Calculated properties

mercurous sulfate (P2/c, #13); DFT (PBEsol); theoretical smallest direct gap 2.85 eV
K2FeGe3Se8 (P21, #4); PBE+U; theoretical smallest direct gap 1.33 eV [measured: band gap 1.95 eV (monoclinic)]
rocksalt manganese(II) oxide (Fm-3m, #225), structure from r2SCAN with a Hubbard U correction; PBE0; theoretical smallest direct gap 4.30 eV
lillianite (Pb3Bi2S6); HSE06+D3; theoretical smallest direct gap 1.10 eV
rock-salt RbBr (Fm-3m); optB86b-vdW; theoretical smallest direct gap 4.25 eV [measured: band gap 7.51 eV (NaCl structure)]
NaInO2 (R-3m), on the r2SCAN structure; HISS; theoretical smallest direct gap 4.63 eV [measured: band gap 3.9 eV (rhombohedral delafossite, powder, diffuse reflectance spectroscopy)]
spinel zinc ferrite (Fd-3m, #227); r2SCAN+D4; theoretical smallest direct gap 1.34 eV [measured: smallest direct gap 2.33 eV (spinel, ceramic, optical, partially inverted spinel, diffuse reflectance)]
BaAl4Se7 (Pc), on the r2SCAN+rVV10 structure; G0W0 from r2SCAN; theoretical smallest direct gap 4.15 eV